formula, symmetry, system, method, remark, result, experimental value
IrWO4, "P21/c, #14", -, PBEsol, -, energy of formation -1.41 eV per atom, -
zinc-blende ZnS, F-43m, -, PBEsol+D3, -, longitudinal speed of sound in a polycrystal 5.973 km/s; transverse speed of sound in a polycrystal 3.030 km/s; elastic Debye temperature 378.6 K, "longitudinal speed of sound 5.398 km/s (295 K, Voigt-Reuss-Hill average of measured elastic constants), transverse speed of sound 2.776 km/s (295 K, Voigt-Reuss-Hill average of measured elastic constants), Debye temperature 315 K (zincblende)"
pyrite-type RuTe2, -, -, rSCAN, -, density of states within about 0.4 eV of the Fermi level 0.416 states/eV per atom, -
Hf2In2O7(010) surface, "C2/m, #12", 4.5 Å slab, HSE06@PBE, -, electron affinity 3.68 eV, -
LaB4C2, "P4/mmm, #123", "neutral vacancy on the lanthanum sublattice, 28-atom supercell", PBEsol, -, density of states within about 0.4 eV of the Fermi level 0.239 states/eV per atom, -
SiO2, "C2/c, #15", "substitutional nitrogen on the oxygen site (site 3 of 3), 4.17% N substitution", PBEsol, -, mean distance from the doped site to its 2 nearest neighbours 1.678 Å; change in volume per atom 3.363 %, -
Hf2TiSe6, R-3, "sheet, 1 layer", PET-OMat-S (machine-learned potential), doubtful: it includes the strain energy of another functional's geometry, energy of formation -1.26 eV per atom, -
NiPt2CoSi2, "R3m, #160", "substitutional zinc on the silicon site (next to 1 Co, 3 Ni and 3 Pt), 12.5% Zn substitution", PBEsol, -, density of states within about 0.4 eV of the Fermi level 0.598 states/eV per atom, -